- Mg2NF (space group No. 164): PBE theoretical electronic band gap 0.3 eV
- β-GaCo: MACE-MPA-0 (machine-learned potential) mean atomic volume 12 Å3/atom; vs measured: volume = 11.98 Å³/atom (diffraction)